Calculations on AlTa3C2 MAX phase with r²SCAN yield a cell volume per atom of 13.2 Å3/atom. As measured, it has a volume of 13.32 Å³/atom (293 K, diffraction).